First-principles data

Q: What does LDA give for KAuTe [P63/mmc, hexagonal]?
A: The V/N is 29.1 Å³ per atom.
In the lab, KAuTe (P63/mmc) shows a volume of 30.36 Å³/atom (diffraction).

Q: What does r²SCAN give for LaYO2Se [I4mm, tetragonal]?
A: The average electronic part of the relative permittivity is 5.573, the polarization-averaged long-wavelength refractive index is 2.361 and the double refraction (ne − no) is -0.185.

Task: estimate the LDA result for CsCl-type MgO.
Answer: ΔE (vs. P63/mmc phase) 610.5 meV/atom

Task: estimate the GGA-PBEsol result for L12-ordered Ni3Co (+1.6% equibiaxial strain in (001)).
Answer: N(E) within ~0.2 eV of EF 1.531 states/eV per atom, average Fermi velocity 2.178 10⁵ m/s, spin polarization near the Fermi level -79.24 %, largest single-site spin moment (m_max) 1.718 μB, strain energy 4.958 meV/atom and avg. in-plane stress (+ = tension) 4.326 GPa
As measured, unstrained Ni3Co (alloy, Fm-3m) has an ordered moment of 1.9 μB (for Co, neutron diffuse scattering).

Task: estimate the GGA-PBEsol result for wurtzite GaN [P63mc] (+4.5% shear strain between [0001] and [1-100]).
Answer: strain energy 6.559 meV/atom and shearing stress (τ) 4.091 GPa

Task: estimate the optB86b-vdW result for Be2Hg2STe3 [Pmm2, orthorhombic] (-2% equibiaxial strain in (001)) (remark: doubtful: the gap is so narrow that the bands may be crossed or inverted).
Answer: calculated energy band gap 0.04 eV

Task: estimate the SevenNet-l3i5 (machine-learned potential) result for Ca2ZnNi2 [Immm, orthorhombic] (+0.8% equibiaxial strain in (100)).
Answer: lowest Γ-point phonon frequency excluding acoustic modes (imaginary reported as negative) 94.03 cm⁻¹

Task: estimate the r²SCAN result for SrRuO3 [I4/mcm, tetragonal].
Answer: a-axis lattice constant 5.515 angstrom, unit-cell parameter c 7.975 angstrom, calculated density 6.480 g/cm^3, avg. NN distance rNN 2.099 angstrom, minimum first-shell coordination distance d_min of O 1.981 angstrom and maximum first-shell O–neighbour separation r_max 1.994 angstrom
Measurements on SrRuO3 (orthorhombic perovskite, Pnma) find a density of 6518 kg/m³.

Task: estimate the GGA-PBEsol result for Zr2PtPdAl2 [P-6m2, hexagonal] (remark: without LO-TO splitting).
Answer: highest Γ-point phonon frequency 316 cm⁻¹

Q: What does r²SCAN give for wurtzite InAs (+1% strain applied along the [11-20] axis)?
A: The a-axis lattice constant is 4.309 angstrom, the unit-cell parameter c is 7.071 angstrom, the calculated density is 5.504 g/cm^3, the avg. NN distance rNN is 2.643 angstrom, the minimum first-shell coordination distance d_min of As is 2.643 angstrom and the maximum first-shell As–neighbour separation r_max is 2.653 angstrom.
Experiment gives unstrained InAs (F-43m) a density of 5.66 g/cm³ (given as specific gravity). Experiment gives unstrained InAs (wurtzite, P63mc) a = 4.274 Å.

Task: estimate the PET-OMAD-S (machine-learned potential) result for Mo2GeSi3 [P4/nmm, tetragonal] (remark: without LO-TO splitting).
Answer: highest Γ-point phonon frequency 408 cm⁻¹

Q: What does GGA-PBEsol give for AuInGa2 [P4/mmm, tetragonal] (in the AuInSn2 lattice)?
A: The N(E) within ~0.2 eV of EF is 0.468 states/eV per atom, the orientationally averaged unscreened plasma frequency is 7.230 eV, the Drude plasma frequency for light polarized in the basal plane is 7.338 eV, the Drude plasma energy ħω_p along the c axis is 7.009 eV, the direction-averaged ρλ is 10.13 10⁻¹⁶ Ω m² and the in-plane ρ0 × λ (⊥ c) is 9.787 10⁻¹⁶ Ω m².

Task: estimate the r²SCAN result for HfZrAl [P63/mmc].
Answer: calculated energy band gap 0.00 eV

Q: What does r2SCAN+D3(BJ) give for MgH4O2Br2 [C2/m] (on the lattice of MgH4O2I2)?
A: The lowest Γ-point phonon frequency excluding acoustic modes (imaginary reported as negative) is 28.13 cm⁻¹, the average electronic part of the relative permittivity is 2.320 and the polarization-averaged long-wavelength refractive index is 1.523.

Q: What does GGA-PBEsol give for SrCuSbF [P4/nmm, tetragonal]?
A: The E_f is -1.70 eV per atom.

Task: estimate the GGA-PBEsol result for ZrRuTe [F-43m, cubic] (+2.4% strain applied along the [111] axis).
Answer: strain energy 5.960 meV/atom and axial stress under uniaxial loading (tensile positive) 3.885 GPa

Q: What does MACE-MPA-0 (machine-learned potential) give for Ba4Sc4As3P [I4mm]?
A: The E_f is -0.94 eV per atom.

Q: What does r²SCAN give for Ba3BrCl5 [Amm2, orthorhombic] (remark: doubtful)?
A: The hole eff. mass (directional harmonic avg.) is 2.747 m0.

Q: What does PBEsol+D3(BJ) give for KHI2 [I4/mcm, tetragonal] (remark: without LO-TO splitting)?
A: The highest Γ-point phonon frequency is 996 cm⁻¹.

Q: What does GGA-PBEsol give for SiGe3S4Se4 [P1, triclinic]?
A: The transverse acoustic velocity vT in polycrystalline form is 1.875 km s⁻¹ and the elastic Debye temperature θD is 211.8 K.

Task: estimate the HSE result for Ga7P5As2 [R3m, rhombohedral] (remark: doubtful: it includes the strain energy of another functional's geometry).
Answer: E_f -0.49 eV per atom

Q: What does r2SCAN+SOC give for Ba4ZnCd [Cmmm, orthorhombic] ((001) in-plane biaxial strain of -4.5%, no out-of-plane cell relaxation)?
A: The N(E) within ~0.2 eV of EF is 0.996 states/eV per atom, the strain energy is 21.81 meV/atom and the avg. in-plane stress (+ = tension) is -1.884 GPa.

Q: What does HISS give for Cd2Hg3Te5 [R3m] (-1% biaxial strain in the (0001) plane)?
A: The calculated smallest valence-to-conduction band gap at the same k-point is 0.763 eV, the strain energy is 1.832 meV/atom and the avg. in-plane stress (+ = tension) is -0.853 GPa.

Task: estimate the AM05 result for LaInSi2 [P-3m1, trigonal] (-1.5% equibiaxial strain in (11-20)).
Answer: N(E) within ~0.2 eV of EF 0.312 states/eV per atom